DFT results

Compound; Symmetry; Case; Theory; Theoretical lowest direct bandgap [eV]; expt.
YAl2N3(110) surface; No. 36; slab thickness = 15.0 Å; DFT (LDA); 2.174; -
MgZn4S4Se; No. 160; -; DFT-PBEsol; 1.591; -
ScAlO3; No. 148; -; DFT-PBE; 4.501; -
zincite (ZnO); -; (10-10) facet, slab thickness = 5.6 Å; PBE+D3; 1.534; bulk ZnO (P63mc): band gap = 3.2 eV (300 K)
MgZn2O3; No. 44; -; DFT-PBE; 1.433; MgZn2O3 (alloy, P63mc): band gap = 3.99 eV (film, optical transmission)
In2AlAsSb2(11-20) surface; No. 156; slab thickness = 9.0 Å; DFT-PBE; 0.969; -
Cd4S3Se; Cm; -; PBE0@PBE; 2.488; -
2H-WS2; P63/mmc; sheet, 3 layers; r2SCAN+rVV10; 1.956; bulk WS2 (P63/mmc): smallest direct gap = 2.0 eV (300 K, A exciton transition energy, exciton binding not added)